Simulation summary

formula	symmetry	case	theory	remark	result	measured
CuGeBO<sub>4</sub>	I-4	-	r2SCAN meta-GGA	-	m<sub>h</sub>* along the lightest direction 10.54 m_e; hole effective mass in the heaviest direction 11.01 m_e; smallest vertical energy difference between the electron band and the next band near the CB edge 3.92 eV	-
Zr2PdH2	I4/mmm	-	r2SCAN meta-GGA	-	total magnetic moment per atom 0.00 Bohr magnetons per atom	-
TiS<sub>2</sub> (titanium sulfide)	P-3m1	-	r2SCAN meta-GGA	-	average volume per atom 20.2 Å³ per atom	volume 18.96 Å³/atom (diffraction)
Li<sub>4</sub>MoO<sub>5</sub> (lithium molybdenum oxide)	I4	-	HSE06 hybrid DFT	-	calculated lowest direct bandgap 4.36 eV	-
Ta-Ir compound TaIr	Pmma	-	r2SCAN meta-GGA	-	average volume per atom 15.9 Å³ per atom	-
TaScO<sub>3</sub>F<sub>2</sub>	Cc	-	r2SCAN meta-GGA	-	average volume per atom 12.4 Å³ per atom	-
Sm2O2Te	I4/mmm	temperature: 300	Boltzmann equation in r2SCAN	-	mean κ<sub>lat</sub> at room temperature obtained by solving the phonon Boltzmann equation with r2SCAN force constants 6.10 W/m-K; lattice thermal conductivity along the least conductive direction at room temperature (r2SCAN) 2.48 W/m-K; lattice thermal conductivity anisotropy κ<sub>max</sub>/κ<sub>min</sub> at room temperature (r2SCAN) 3.2; r2SCAN average phonon linewidth-to-frequency ratio at room temperature 1.8 %; off-diagonal fraction κ<sub>OD</sub>/κ<sub>L</sub> at room temperature (BTE, r2SCAN) 2 %	-
ScOsP (scandium osmium phosphide)	Pnma	-	r2SCAN, for the best-conducting or the mean polarisation	above a zero of ε1 at 0.28 eV that is too damped to count	ħω_p of the lowest plasmon (most conductive polarisation or polarisation average) 21.28 eV	-